Computed values

| formula | space group | case | measured | theory | average volume per atom [Å^3/atom] |
|---|---|---|---|---|---|
| AlInN₂ | P4̄m2 | - | - | DFT-PBEsol | 12.8 |
| Fe₂CoNi | F222 | - | - | MEAM (force field) | 11.5 |
| HfNbSi2C4 | P3m1 | - | - | MACE-MPA-0 (machine-learned potential) | 13.0 |
| Cu2ZnSnS4 | I-4 | - | volume 20.02 Å³/atom (293 K, diffraction) | DFT-PBEsol | 19.4 |
| Pb₂AsI | R3m | - | - | DFT-r2SCAN | 33.9 |
| Ta₄Pt | Fmmm | - | - | PET-MAD-S 1.6 (machine-learned potential) | 17.3 |
| Mg₂Y₂LuIn | P3̄m1 | - | - | OFR2 | 25.6 |
| Cd₂Zn₃S₂Se₃ | R3m | (112̄0) biaxial strain, ε = +2% | - | PET-OMAD-S (machine-learned potential) | 23.8 |
| CaScCu2Ga2 | P-3m1 | - | - | N12 | 18.1 |
| ReSTe | F4̄3m | - | volume 21.19 Å³/atom (diffraction) | DFT-r2SCAN | 21.7 |
| PtCoCuAl2 | Cm | - | - | PET-OMat-S (machine-learned potential) | 14.6 |
| InVO4 | I41/amd | - | InVO4 (Cmcm): volume 13.53 Å³/atom (diffraction) | PET-MAD-S 1.6 (machine-learned potential) | 12.2 |
| La4NiPt3Si4 | C2 | at 0.5 GPa | - | DFT-PBEsol | 21.0 |
| FrRb₂Br₃ | P3̄m1 | - | - | PET-MAD-S 1.6 (machine-learned potential) | 45.1 |
| BaPdGaSi2 | I4mm | - | - | LAK | 21.5 |
| Ti₄C₅ | I4/m | - | - | DFT-PBEsol | 10.9 |